{"formula": "Zr36TaGe17N18", "sg": "P-6m2", "xc": "r²SCAN", "average volume per atom [Å3/atom]": 16}
{"formula": "powellite (CaMoO4)", "experimental value": "volume = 12.98 Å³/atom (diffraction)", "xc": "r²SCAN", "average volume per atom [Å3/atom]": 13}